r2SCAN run on AsGaOSr in #186 finished: net magnetic moment μ = 0.00 μB per atom
r2SCAN+rVV10 run on Cl3MgNa in #148 finished: net magnetic moment μ = 0.00 μB per atom
r2SCAN run on Ca2N2Zn in #139 finished: net magnetic moment μ = 0.00 μB per atom
r2SCAN run on Na2O2 in P63/mmc finished: net magnetic moment μ = 0.00 μB per atom
r2SCAN run on LaAgO2 in R-3m finished: net magnetic moment μ = 0.00 μB per atom
r2SCAN+rVV10 run on artroeite (AlF3H2O2Pb) finished: net magnetic moment μ = 0.00 μB per atom
r2SCAN run on Ca2PdPt in #225 finished: net magnetic moment μ = 0.00 μB per atom
r2SCAN run on CaNi in #166 finished: net magnetic moment μ = 0.00 μB per atom
PBE run on CsY2Ga6 in P6/mmm finished: net magnetic moment μ = 0.00 μB per atom
r2SCAN+rVV10 run on lakargiite (calcium zirconium trioxide) finished: net magnetic moment μ = 0.00 μB per atom
r2SCAN run on magnesium hydrogen selenite in #14 finished: net magnetic moment μ = 0.00 μB per atom
r2SCAN run on cupric molybdate-III finished: net magnetic moment μ = 0.00 μB per atom
r2SCAN run on HfNa2S3 in #12 finished: net magnetic moment μ = 0.00 μB per atom
r2SCAN run on Tb5Ni2In in Cmmm (remark: 4f moments left out) finished: net magnetic moment μ = 0.00 μB per atom
optB86b-vdW run on BiBr6Sb in #146 finished: net magnetic moment μ = 0.00 μB per atom
r2SCAN run on Zr3N4 in P63/m finished: net magnetic moment μ = 0.00 μB per atom
r2SCAN+rVV10 run on BaNa2SnTe4 in #121 finished: net magnetic moment μ = 0.00 μB per atom
PBE run on RbBa4Au5 in Cmcm finished: net magnetic moment μ = 0.00 μB per atom
r2SCAN run on Eu2NH2 in P-3m1 (remark: the magnetic order is undecided) finished: net magnetic moment μ = 0.00 μB per atom
r2SCAN+rVV10 run on skutterudite rhodium triarsenide finished: net magnetic moment μ = 0.00 μB per atom
PBEsol run on Al2TcTi in #123 finished: net magnetic moment μ = 0.00 μB per atom
r2SCAN+rVV10 run on barium imide in #72 finished: net magnetic moment μ = 0.00 μB per atom
r2SCAN run on CuO3Y in #194 finished: net magnetic moment μ = 0.00 μB per atom
r2SCAN run on AsO6TaZn in #149 finished: net magnetic moment μ = 0.00 μB per atom
r2SCAN+rVV10 run on Cl4MgO2Tl2 in #12 finished: net magnetic moment μ = 0.00 μB per atom
r2SCAN+rVV10 run on Ca2O6Sr in #15 finished: net magnetic moment μ = 0.00 μB per atom
r2SCAN run on GePrSc in #139 (remark: 4f moments left out) finished: net magnetic moment μ = 0.33 μB per atom [experiment: saturation moment per atom = 0.7833 μB (polycrystal, 2 K, magnetization)]
r2SCAN run on anhydrous sodium tetraborate in #110 finished: net magnetic moment μ = 0.00 μB per atom
r2SCAN+rVV10 run on AsBaCa in #139 finished: net magnetic moment μ = 0.00 μB per atom
r2SCAN run on GaInO6Te in #149 finished: net magnetic moment μ = 0.00 μB per atom
r2SCAN+rVV10 run on BeGeY in #194 finished: net magnetic moment μ = 0.00 μB per atom
r2SCAN run on manganese silicon telluride in #163 finished: net magnetic moment μ = 0.45 μB per atom